{"formula": "InK2I3", "sg": "No. 71", "xc": "HSE06", "calculated electronic band gap [eV]": 3.23}
{"formula": "C17H20N2O", "sg": "No. 1", "xc": "r2SCAN+rVV10", "mean atomic volume [Å³ per atom]": 8.6, "lab value": "volume 9.03 Å³/atom (123 K, diffraction)"}